We ran r2SCAN meta-GGA on Sr₄Ru₂O₉ (No. 150) (remark: With all its spins parallel, the crystal lies 169 meV per spin above this order in r2SCAN, which is far more than in the model. So its spins don't follow the model, and none of these values can be relied on) and found that its mean field temperature is 111 K, its Curie Weiss temperature is -143 K and its fastest magnon speed is 8.3 km/s.
We ran r2SCAN meta-GGA on Ca₂IrPdAl₄ (No. 38) and found that its field gradient Vzz (Ir) is 19.8 ×10²¹ V/m², its field gradient's asymmetry (Ir) is 0.10, its quadrupole coupling size (Ir) is 391 MHz and its highest NQR line (Ir) is 196 MHz.
We ran r²SCAN + SOC on YMn3Ge2 (P63/mmc) and found that its magnetic anisotropy constant is 0.54 MJ/m³ and its magnetic anisotropy field is 4.3 T.
We ran r²SCAN with HSE06 band edges on Ni on Ge's site in Na4GeO4 (P-1) (in the growth that favours it most) and found that its formation energy with Fermi level in mid gap is 0.35 eV.
We ran vdW-DF3-opt2 on rock-salt yttrium monoantimonide (No. 225) and found that its bulk modulus is 64 GPa. Measurements on it find a bulk modulus of 58 GPa.
When MnNi₂Au (No. 123) is calculated with r2SCAN meta-GGA, the field gradient Vzz (Au) is 1.39 ×10²¹ V/m², the field gradient's asymmetry (Au) is 0.00, the quadrupole coupling size (Au) is 18.4 MHz and the highest NQR line (Au) is 9.22 MHz.
When the interface between a-Ti₀.₉Sm₀.₁O₁.₉₅ and Si is calculated with r²SCAN with hybrid band edges (remark: a learned potential made the glass; this method failed its lab check; 4f levels left out), the electron barrier is 0.312 eV.
When the interface between a-Sr₀.₆Ca₀.₄O and GaN is calculated with r2SCAN meta-GGA (remark: a learned potential made the glass), the insulator density is 3.808 g/cm³ and the insulator's optical permittivity is 3.336.
When BaV₂O₆·H₂O (No. 19) (r²SCAN-relaxed geometry) is calculated with evGW0, the theoretical least direct gap is 6.01 eV.
We ran r2SCAN meta-GGA on Ba₃CdPu₂O₉ (No. 164) and found that its energy above hull is 12 meV/atom.
When the 197Au Mössbauer spectrum of TiNiAu (I4mm) is calculated with r2SCAN meta-GGA, the quadrupole splitting (Au) is -2.00 mm/s, the field gradient Vzz (Au) is -18.9 ×10²¹ V/m² and the field gradient's asymmetry (Au) is 0.00.
When the hexagonal AuSn(101̄1)/orthorhombic Pt₂Ge₃(100) interface is calculated with r²SCAN+rVV10, the work of separation is 1.89 J/m² and the contact potential is 0.05 eV.
We ran r²SCAN+rVV10 on the 193Ir Mössbauer spectrum of IrSbS₄ (No. 12) and found that its quadrupole splitting (Ir) is -0.89 mm/s, its field gradient Vzz (Ir) is -5.11 ×10²¹ V/m² and its field gradient's asymmetry (Ir) is 0.92.
We ran r2SCAN meta-GGA on Fe₂Pd₄Pt (No. 71) and found that its field gradient Vzz (Pt) is 6.61 ×10²¹ V/m² and its field gradient's asymmetry (Pt) is 0.33.
We ran rev-vdW-DF2 on LiI (Fm-3m) (remark: without LO-TO splitting) and found that its top optical phonon is 145 cm⁻¹. Experimentally, LiI (Fm-3m) has a highest zone-centre phonon of 144 cm⁻¹ (film, far-infrared transmission).
When Ni₄AuZn₅ (No. 123) is calculated with r2SCAN meta-GGA, the field gradient Vzz (Au) is 15.5 ×10²¹ V/m², the field gradient's asymmetry (Au) is 0.00, the quadrupole coupling size (Au) is 205 MHz and the highest NQR line (Au) is 103 MHz.
When CuMgP4O12 (C2/c) (at 300 K) is calculated with r2SCAN meta-GGA, the lattice thermal conductivity (b) is 2.4 W/(m K) and the lattice thermal conductivity (c) is 2.4 W/(m K).
We ran r²SCAN with HSE06 band edges on a native As interstitial (Asᵢ) in ordered GaAs₀.₂₅P₀.₇₅ (No. 215) and found that its unpaired electrons (charge +1) is 0.00, its unpaired electrons (charge 0) is 1 and its unpaired electrons (charge -1) is 0.00.
When VFeNi6 (P4/mmm) is calculated with r²SCAN + SOC, the magnetic anisotropy constant is -0.37 MJ/m³ and the magnetic anisotropy energy is -0.10 meV per magnetic atom.
When the 193Ir Mössbauer spectrum of Zr₄IrSi (No. 124) is calculated with r2SCAN meta-GGA, the quadrupole splitting (Ir) is -4.52 mm/s, the field gradient Vzz (Ir) is -29.3 ×10²¹ V/m² and the field gradient's asymmetry (Ir) is 0.00.
When Ca₂InBiAs (No. 11) is calculated with r²SCAN+rVV10, the daylight through a 10 nm film is 42 %.
We ran r²SCAN + SOC on HfZrCo (Ima2) and found that its orbital moments (spins along [0 0.35 1], Co) is 0.040 μB and its orbital moments (spins along [0 1 −0.35], Co) is 0.040 μB.
We ran r2SCAN meta-GGA on K₂Hg₂TeO₆ (No. 12) and found that its field gradient Vzz (Hg) is 30.5 ×10²¹ V/m² and its field gradient's asymmetry (Hg) is 0.36.
We ran GW (G0W0 from r²SCAN) on AgAsO₃ (No. 12) and found that its theoretical band gap is 2.60 eV.